DFT results

Measurements on PdSe2 (puckered pentagonal layered, Pbca) find a work function of 4.88 eV (film, 20 layers, Kelvin probe force microscopy). According to GGA-PBE, the (001) surface plane of cubic PdSe2 (12.5 Å film) has a workfunction of 4.9 eV.

At the GGA-PBE level, the (010) surface plane of ScCoSi (space group Pnma) (4.0 Å film) shows a workfunction of 3.4 eV.

According to SevenNet-l3i5 (machine-learned potential), the neutral oxygen vacancy (V_O) (site 1 of 3) in NaLiTaNbO6 (space group C2) (30-atom cell, from the pure elements) has a formation enthalpy of 5.7 eV.

According to GFN1-xTB (tight binding), substitutional phosphorus on the sulfur site (P_S) (site 6 of 8) in NbW2MoS8 (space group Cm) (12.5% P) (remark: doubtful: it relaxed to a cell whose proportions differ from the given one's by over 8%) has a mean density of states in a window of roughly ±0.4 eV centred on E_F of 0.274 states/eV per atom.

According to GGA-PBE, neutral platinum on the palladium site (Pt_Pd) in L10 PdPt (32-atom cell) (remark: doubtful) has a mean density of states in a window of roughly ±0.4 eV centred on E_F of 1.541 states/eV per atom.

According to GGA-PBE, Sn3GeF8 (space group C2) has a longitudinal acoustic velocity (polycrystalline average) of 2.010 km/s, a transverse acoustic velocity v_T in polycrystalline form of 1.241 km/s and a Debye temperature from elastic wave velocities of 151.0 K.

At the GGA-PBE level, substitutional zirconium on the lanthanum site (Zr_La) (15-fold site) in LaSi (space group Cmcm) (6.25% Zr) shows a mean density of states in a window of roughly ±0.4 eV centred on E_F of 0.697 states/eV per atom.

At the PBE0@PBE level, the (100) surface plane of ordered Hg0.5Zn0.5F2 (space group Cmmm) (14.0 Å film) shows a calculated electronic band gap of 4.3 eV.